Calculated properties

When CaNi4Sb2(001) surface (P42/mnm) (slab thickness = 9.8 Å) is calculated with DFT-PBEsol, the density of states within about 0.2 eV of the Fermi energy is 0.972 states/eV per atom.
We ran PET-MAD-S 1.6 (machine-learned potential) on Bi3Cs6Sb3Sn2 (P1) and found that its mean atomic volume is 46.9 A^3/atom.
When MnNi3Sn8 (P422) is calculated with BEEF-vdW (remark: doubtful: it includes the strain energy of another functional's geometry), the ΔH_f is -0.06 eV per atom.
When Ir3Rh(100) surface (I4/mmm) (slab thickness = 5.7 Å) is calculated with HISS (remark: doubtful), the density of states within about 0.2 eV of the Fermi energy is 0.971 states/eV per atom.
We ran HSE12 on Ag5Pt6 (C2/m) and found that its density of states within about 0.4 eV of the Fermi energy is 0.402 states/eV per atom.
When F16La3Na3O2Sr3 (P1) (intermediate defect pair) is calculated with PET-OMat-S (machine-learned potential), the energy change ΔE on forming the pair from isolated defects is 0.192 eV.
We ran DFT-r2SCAN on ordered Sn0.5Ge0.5Se (P21/c) and found that its average electron effective mass is 0.31 m0.
We ran DFT-r2SCAN on FeNi2PdPt (P1) and found that its mean atomic volume is 12.9 A^3/atom.
We ran EAM (force field) on AuCu4 (Immm) and found that its mean atomic volume is 12.6 A^3/atom.
We ran DFT-r2SCAN on ordered AlAs0.25P0.75 (Pm-3m) and found that its enthalpy of mixing ΔH_mix from the Fm-3m end members AlAs and AlP is 14.19 meV per atom.
When a neutral Ca vacancy (next to 3 Ca, 1 La and 12 Pt) in Ca3LaPt8 (P1) (36-atom cell, from the pure elements) is calculated with DFT-PBEsol, the defect formation energy is 2.42 eV.
When the (100) surface of Fe3Al (I4/mmm) (6.0 Å film) is calculated with SevenNet-0 (machine-learned potential), the surface formation energy is 2.01 J/m².
We ran GFN1-xTB (tight binding) on NbS8TaW2 (P-6m2) and found that its density of states within about 0.4 eV of the Fermi energy is 0.484 states/eV per atom.
When Cr2GdSi2(100) surface (I4/mmm) (slab thickness = 7.6 Å) is calculated with PBEsol+DMFT, the maximum PM-phase persistent d-shell moment is 2.446 μ_B and the max. d-shell μ_inst is 3.055 μ_B.
We ran DFT-HSE06 on P substituting for As in a sheet of GeAsSe (1 in 12) and found that its calculated maximum bandgap in the neighbourhood of the Fermi energy is 1.532 eV and its calculated E_LUMO − E_HOMO is 1.532 eV.
We ran HISS on CoGeHf (P4/nmm) and found that its density of states within about 0.4 eV of the Fermi energy is 0.417 states/eV per atom.
We ran optB88-vdW on AgBaI3 (C2/m) and found that its hole effective mass m_h* harmonically averaged over directions is 0.661 m0.
We ran vdW-DF3-opt2 on the (100) surface of CaPt2Ga2 (P4/nmm) (6.1 Å film) (remark: doubtful: it includes the strain energy of another functional's geometry) and found that its surface formation energy is 1.18 J/m².
When a neutral Sn vacancy (site 1 of 2) in HfSn2PtS8 (P3m1) (36-atom cell, from the pure elements) is calculated with vdW-DF (remark: doubtful: it includes the strain energy of another functional's geometry), the defect formation energy is 2.76 eV.
When Pb3SSe4Sn2(100) surface (I4/mmm) (slab thickness = 8.5 Å) is calculated with DFT (LDA) (remark: doubtful: it includes the strain energy of another functional's geometry), the surface formation energy is 0.44 J/m².
When a 2D sheet of Br6GePb2 (P-31m) (number of layers: 4) is calculated with DFT (LDA), the hole effective mass m_h* harmonically averaged over directions is 1.614 m0.
When a thin (010)-oriented layer of AsMgPSi (approximately 8 Å in thickness, {110}-oriented in the parent tetragonal frame, bismuth in place of the outermost arsenic) is calculated with DFT-HSE06, the calculated band-gap energy is 1.36 eV.
We ran DFT-PBEsol on a 2D sheet of MgPSe3 and found that its conduction band minimum below the vacuum level is 3.92 eV.
When Bi6Ca8Sr (R-3) is calculated with vdW-DF3-opt1, the calculated band-gap energy is 0.53 eV.
We ran DFT-PBEsol on the Pd_Ni defect in FeNi2Pt (P4/mmm) (1 out of 16) and found that its a is 3.646 Å, its cell length c is 3.644 Å, its mean dopant-site bond length (CN = 12) is 2.621 Å and its relative change in volume per atom is 1.208 %.
We ran DFT-HSE06 on AgO (P42/mmc) and found that its calculated band-gap energy is 0.00 eV. Experimentally, AgO (P21/c) has a band gap of 1.1 eV (upper end of a quoted experimental range).
We ran MS0 on Al2O7Si2(010) surface (P21/c) (slab thickness = 14.0 Å) and found that its ionization energy is 8.09 eV.
We ran DFT (LDA) on the neutral V_Ge defect (site 3 of 5) in ordered Sn0.25Ge0.75 (C2) (36-atom supercell, Sn-rich conditions) (remark: doubtful: it includes the strain energy of another functional's geometry) and found that its defect formation energy is 2.09 eV.
We ran DFT-PBEsol on Co4Pt3Rh(010) surface (C2/m) (slab thickness = 5.3 Å) and found that its surface formation energy is 2.52 J/m².
When the Sn_Bi defect in BaBiLi (P63/mmc) (1 out of 8) is calculated with r2SCAN+SOC, the calculated maximum bandgap in the neighbourhood of the Fermi energy is 0.340 eV and the calculated E_LUMO − E_HOMO is 0.000 eV.
We ran r2SCAN+rVV10 on F4MgMn (C2/c) and found that its mean atomic volume is 11.2 A^3/atom.
We ran DFT-PBEsol on Al4Ni2PtRu (P4mm) and found that its calculated band-gap energy is 0.00 eV.